Within LAK, L12 Fe₃Ga (-1.6% uniaxial strain along [001]) is found to have a density of states within about 0.2 eV of the Fermi energy of 0.471 states/eV per atom, a Fermi-surface average of vF of 4.159 10⁵ m/s, a spin polarization near the Fermi level of -25.39 % and a max. atomic spin moment ms of 2.699 Bohr magnetons. Measurements on unstrained Fe3Ga (Fm-3m) find an ordered moment of 1.7 μB (for Fe).